Computed values

compound  space group  system  expt.  functional  remark  result
ordered Cd0.5Hg0.5S0.5Te0.5  P3m1  -  -  PBE  -  softest optical mode frequency at q = 0 (negative if unstable) 23.23 1/cm
Ti8C5  R-3m  -  -  PET-OMAD-S (machine-learned potential)  -  V/N 12.1 Å³/atom
wurtzite AlSb  -  -  AlSb (F-43m): volume 28.86 Å³/atom (diffraction)  PET-OMat-S+D3(BJ) (machine-learned potential)  -  V/N 29.2 Å³/atom
NiCu  Cmmm  -  -  r²SCAN  -  mean magnitude of the group velocity on the Fermi surface 3.448 10⁵ m/s
Pb2SnSSe2  Immm  -0.75% [100] uniaxial strain  -  PBEsol  -  V/N 26.8 Å³/atom
LaFePtSn2  I-4m2  -  -  RPBE  -  total magnetic moment per atom 0.54 μ_B/atom
2H-AlN  -  -1% (0001) biaxial strain  AlN (F-43m): highest zone-centre phonon 646 cm⁻¹ (film, infrared spectroscopic ellipsometry)  LDA  without LO-TO splitting  ω_max(Γ) 742 1/cm
Fe3P  I-4  +1% [001] uniaxial strain, lateral dimensions fixed  unstrained Fe3P (I-4): ordered moment 1.25 μB (for Fe, neutron diffraction)  PBEsol  -  electronic density of states near the Fermi level (within about 0.4 eV) 0.967 states/eV per atom; spin polarization ratio near the Fermi energy -23.69 %; highest spin magnetic moment among all atomic sites 2.078 Bohr magnetons; strain energy 1.211 meV/atom; uniaxial stress (tension positive) 3.400 GPa
ScZnAlO4  R3m  -  -  LDA  -  lattice parameter along the a axis 3.189 angstrom; cell length c 25.04 angstrom; mass density 4.549 g/cm^3; average nearest-neighbour interatomic distance 1.908 angstrom; shortest bond length from Zn to its first coordination sphere 1.925 angstrom; d_max from Zn to its first coordination shell 1.958 angstrom
KScHf2Se6  Amm2  at the lattice parameters of KYHf2Se6  -  PBE  doubtful: the gap is so narrow that the bands may be crossed or inverted  theoretical minimum direct band gap 0.861 eV
SrTiO3  P4mm  -  -  r²SCAN  doubtful: it includes the strain energy of another functional's geometry  E − E(R3m) 0.61 meV/atom
Sc2Ge2Te5  P-3m1  -1% (11-20) biaxial strain  -  LDA  -  me* 0.40 m0
Al2PAs  P3m1  -  -  HSE06@PBE  -  theoretical minimum direct band gap 2.963 eV
ordered Sn0.75Si0.75Ge0.5C  P3m1  -  -  rev-vdW-DF2  -  V/N 16.5 Å³/atom
Cu2In  Amm2  -  Cu2In (η, P63/mmc): formation enthalpy -24 kJ/mol  PET-OMat-S (machine-learned potential)  -  ΔEf 0.11 eV per atom
ZnSiN2  P-6m2  -  -  revTPSS  -  electronic density of states near the Fermi level (within about 0.2 eV) 0.261 states/eV per atom; mean magnitude of the group velocity on the Fermi surface 5.253 10⁵ m/s
Pb2NCl  R-3m  at 2 GPa  -  PBE  -  electronic density of states near the Fermi level (within about 0.2 eV) 0.119 states/eV per atom
ordered In0.25Ga0.75N  P3m1  at the lattice parameters of InAl3N4  -  r²SCAN  -  direction-averaged hole mass mh (harmonic mean) 0.550 m0
ordered Sn0.25Si0.75  P3m1  at 1.5 gigapascals  -  r²SCAN+rVV10  -  electronic density of states near the Fermi level (within about 0.4 eV) 0.140 states/eV per atom
silver subfluoride (Ag2F)  P-3m1  -  -  PBE  -  electronic density of states near the Fermi level (within about 0.2 eV) 0.127 states/eV per atom
Ba2Bi2O5  P21/c  -  -  r²SCAN  -  me* 0.59 m0
Al5BN6  P3m1  -  -  LDA  -  theoretical minimum direct band gap 4.357 eV
ordered MgHf0.5Zr0.5Si  P-3m1  -  -  PBEsol  -  V/N 17.7 Å³/atom
MgSnN2  R3m  at the lattice parameters of MgGeN2  unstrained MgSnN2 (alloy, Fm-3m): band gap 2.3 eV  AM05  -  theoretical Eg 0.25 eV
GeSnO4  Cmmm  -3% uniaxial strain along [010]  -  PBEsol  -  softest optical mode frequency at q = 0 (negative if unstable) 104.9 1/cm
InSe  -  ultrathin sheet, in-plane uniaxial ε = +1.2%, ⊥ shortest lattice translation  -  PBE0@PBE  -  theoretical Eg 2.68 eV
Er5Ni2In4  Pbam  -  -  PBE  -  V/N 22.9 Å³/atom
fcc Ru  -  -  Ru (P63/mmc): bulk modulus 320.8 GPa (298 K, isothermal)  PBEsol  -  K0 343 GPa
VW4Si10  I4/mmm  at 2 gigapascals  -  TPSS  -  electronic density of states near the Fermi level (within about 0.4 eV) 0.207 states/eV per atom
ordered Ca0.5Ba0.5Hf0.5Zr0.5O3  Pm  -  -  HSE06@PBE  -  theoretical Eg 5.37 eV
CrMnB8  C2/m  -  -  PBEsol  -  shortest bond length from B to its first coordination sphere 1.712 angstrom; d_max from B to its first coordination shell 2.190 angstrom
MnSe  I-4m2  +1% (110) biaxial strain  -  LDA  -  (110) out-of-plane strain -1.537 %